formula; symmetry; case; functional; remark; result; measured
NiSnAs2; R3m; (11-20) slab, 6.0 Å film; DFT (PBE); -; work function 4.42 eV; -
Ga3Al2P2As3; R3m; (11-20) slab, 8.0 Å film; DFT (PBE); -; "average nearest-neighbor distance 2.409 Å; film thickness t from the outermost nuclear positions 6.696 Å; minimum nearest-neighbour distance 2.331 Å"; -
CdSnSb2; P3m1; (11-20) surface, 4.6 Å film; optB88-vdW; -; E_surf 0.35 J/m^2; -
Ba2LaNbO6; C2/m; (010) slab, 9.1 Å film; DFT (PBEsol); -; CBM depth below vacuum 2.90 eV; -
Cd3Hg2Te5; R3m; -; PBE+D4; -; B_0 40 GPa; -
AlN; F-43m; (110) surface, 6.2 Å film; PBEsol+D3; doubtful: it includes the strain energy of another functional's geometry; E_surf 2.80 J/m^2; -
ZnSiN2; R3m; -; DFT (PBE); -; "a 3.086 Å; c lattice constant 15.69 Å; ρ_calc 4.678 g/cm³; average nearest-neighbor distance 1.790 Å; minimum nearest-neighbour distance 1.658 Å"; -
GaS; -; sheet; r2SCAN meta-GGA; -; ionization potential 6.55 eV; -
ordered ZnSe0.5Te0.5; P3m1; (11-20) slab, 8.3 Å film; PW91; -; CBM depth below vacuum 3.50 eV; -
BN; P-6m2; free-standing 2D crystal, 2 layers; PBE0@PBE; doubtful; ionization potential 7.06 eV; -
CuPt-ordered Ga2PAs; R3m; (11-20) surface, 8.0 Å film; PBEsol+D3; -; calculated direct band gap 1.569 eV; GaP0.5As0.5 (alloy, F-43m): smallest direct gap = 2.04 eV (polycrystal, 1e+17 carriers per cm³, 300 K, electroreflectance)
ordered CdS0.5Se0.5; R3m; neutral selenium vacancy (site 1 of 2), 32-atom cell, from the pure elements; optB88-vdW; doubtful: it includes the strain energy of another functional's geometry; E_f 2.23 eV; -
CaCdBr4; P2/m; free-standing 2D crystal, 2 layers; PBE+D3(BJ); -; cleaving energy 0.20 J/m^2; -
C14 Laves phase ZrRu2; -; -; DFT (PBEsol); -; density of states N(E) averaged over approximately E_F ± 0.4 eV 1.010 states/eV per atom; -
Ni3In2Bi2; C2/m; (001) slab, 10.5 Å film; DFT (PBE); -; work function 3.88 eV; -
beta-GaSe; P63/mmc; free-standing 2D crystal, 3 layers; PBE+D3(BJ); -; harmonic average of the effective mass of holes over crystal directions 1.791 m0; -
rock-salt HfC; -; (110) slab, 13.0 Å film; DFT (PBEsol); -; density of states N(E) averaged over approximately E_F ± 0.2 eV 0.315 states/eV per atom; -
ordered Sc0.75In0.25N; P4/mmm; silicon-for-nitrogen substitution (site 2 of 3), under -2.4% of biaxial strain in the (001) plane, 1 in 16; DFT (PBE); -; "a 4.462 Å; c lattice constant 5.084 Å; ⟨d⟩ from the doped site to its 6 NNs 2.610 Å; atomic volume change ΔΩ/Ω_0 9.282 %"; -
CuAg3Cl4; P-43m; magnesium-for-copper substitution, 1 in 4; DFT (PBE); -; "calculated max. energy gap near E_F 0.408 eV; calculated HOMO-LUMO gap 0.000 eV"; -
W3GeSi5; Fmm2; -; DFT (PBE); -; "a 4.599 Å; lattice constant b 13.80 Å; c lattice constant 7.937 Å"; -
Ni3IrGe2Si2; I4mm; (100) slab, 9.3 Å film; r2SCAN meta-GGA; -; work function 4.86 eV; -
AgCu2Sn; P-6m2; -; DFT-LDA; -; c44 27.99 GPa; -
Mo2SSeTe2; P3m1; antimony-for-molybdenum substitution (next to 6 Te), 1 in 8; MACE-MPA-0 (machine-learned potential); doubtful: it includes the strain energy of another functional's geometry; substitution energy E_sub 2.78 eV; -
KRbSn2O3; R-3m; -; DFT-LDA; doubtful; ε_s 12.5; -
ThCr2Si2-type BaRu2As2; -; -; DFT (PBE); -; "a 4.196 Å; c lattice constant 12.32 Å"; a = 4.152, c = 12.25 Å (ThCr2Si2-type tetragonal, 300 K, powder XRD)
FeCo2; Cmcm; (001) slab, 6.1 Å film; DFT (PBEsol); -; "density of states N(E) averaged over approximately E_F ± 0.2 eV 1.156 states/eV per atom; DOS spin polarization near E_F -66.61 %; maximum atom-resolved spin moment 2.666 μ_B"; -
D019 Mg3Sn; -; neutral tin vacancy, 24-atom cell; r2SCAN meta-GGA; -; "average nearest-neighbor outward relaxation at the defect site -0.027 Å; displacement d_max of the most displaced host atom 0.051 Å"; -
BiSbSeTe2; R3m; free-standing 2D crystal, 3 layers; SevenNet-l3i5+D3(BJ) (machine-learned potential); -; cleaving energy 0.42 J/m^2; -
Mo2CrN3; P-6m2; neutral nitrogen interstitial, 24-atom cell, from the pure elements; DFT (PBEsol); doubtful; E_f 3.85 eV; -
Zr3O; P6322; neutral oxygen vacancy, 24-atom cell, Zr-rich; DFT (PBE); doubtful: it includes the strain energy of another functional's geometry; E_f 0.07 eV; -
ordered Ge0.875Si0.125; P3m1; manganese-for-silicon substitution, 1 in 4; PBEsol+U; doubtful: the moment doesn't fit the electron count, so bands are partly filled on this k-mesh; "M_tot per cell 3.538 μ_B; maximum atom-resolved spin moment 4.073 μ_B"; -
La2Ni2Ga3Al; Cmmm; (100) slab, 4.2 Å film; DFT (PBE); -; work function 3.42 eV; -